{"compound": "C12H12N2Te2", "space_group": "#2", "system": "P = 3 GPa", "method": "HSE06+D3", "cell parameter a [angstrom]": 6.437, "unit-cell parameter b [angstrom]": 7.116, "cell parameter along the c axis [angstrom]": 7.344, "crystallographic density Dx [g/cm^3]": 2.658, "average nearest-neighbor distance [angstrom]": 1.213}
{"compound": "ordered Ta0.5Nb0.5C", "space_group": "#187", "system": "P = 20 GPa", "method": "MS0", "near-Fermi-level density of states (DOS, window half-width ≈ 0.2 eV) [states/eV per atom]": 0.363, "Fermi velocity averaged over the Fermi surface [10⁵ m/s]": 4.812}
{"compound": "carbon disulfide", "space_group": "#64", "system": "P = 1 GPa", "method": "HSE06+D3", "cell parameter a [angstrom]": 6.200, "unit-cell parameter b [angstrom]": 5.323, "cell parameter along the c axis [angstrom]": 9.092, "crystallographic density Dx [g/cm^3]": 1.685, "average nearest-neighbor distance [angstrom]": 1.541, "shortest C–neighbor distance in the first coordination shell [angstrom]": 1.541, "measured": "CS2 (Cmce): a = 6.344, b = 5.524, c = 8.997 Å (single crystal, 143 K, single-crystal X-ray diffraction, on the paper's own axes); CS2 (Cmce) at ambient pressure: density 1.554 g/cm³"}
{"compound": "ScAgTeSe", "space_group": "P2/m", "method": "DFT-PBEsol", "cell volume per atom [A^3/atom]": 23.2}
{"compound": "BaIrPtO6", "space_group": "#149", "method": "DFT-HSE06", "cell volume per atom [A^3/atom]": 15.3}
{"compound": "Nb6AlGaC2", "space_group": "#38", "system": "+3% equibiaxial strain in (010)", "method": "DFT-r2SCAN", "cell volume per atom [A^3/atom]": 15.4}
{"compound": "Ag3AlGa2S6", "space_group": "P31c", "method": "B1WC", "theoretical band gap [eV]": 2.13}
{"compound": "zinc silicon nitride", "space_group": "#160", "method": "DFT-PBEsol", "remark": "without LO-TO splitting", "highest optical phonon frequency at Γ [cm⁻¹]": 999}
{"compound": "InGaAl8As4Bi6", "space_group": "#6", "method": "PET-MAD-S 1.6 (machine-learned potential)", "lowest optical-branch frequency at the BZ center (negative for an imaginary mode) [cm⁻¹]": 23.24}
{"compound": "Ba2Cd4Si3GeO14", "space_group": "#6", "method": "DFT-HSE06", "theoretical smallest direct gap [eV]": 4.215}
{"compound": "Ti2TaCu6", "space_group": "#191", "system": "P = 3 GPa", "method": "EAM (force field)", "cell volume per atom [A^3/atom]": 13.6}
{"compound": "HgClI", "space_group": "#11", "system": "using the CdClI cell parameters", "method": "DFT-HSE06", "theoretical smallest direct gap [eV]": 2.333}
{"compound": "Fe3Pt2Ni", "space_group": "#12", "system": "P = 3 GPa", "method": "DFT-PBEsol", "maximum first-shell Ni–neighbour separation r_max [angstrom]": 2.629, "relative volume change [%]": -1.280}
{"compound": "sulfur", "space_group": "#63", "method": "DFT-r2SCAN", "theoretical smallest direct gap [eV]": 1.603}
{"compound": "CaNaAuGeS4", "space_group": "#5", "system": "-3% equibiaxial strain in (010)", "method": "mBEEF", "orientationally averaged effective hole mass (harmonic average) [m₀]": 0.924}
{"compound": "Be3HgS4", "space_group": "#215", "method": "DFT (LDA)", "heat of formation [eV per atom]": -0.88}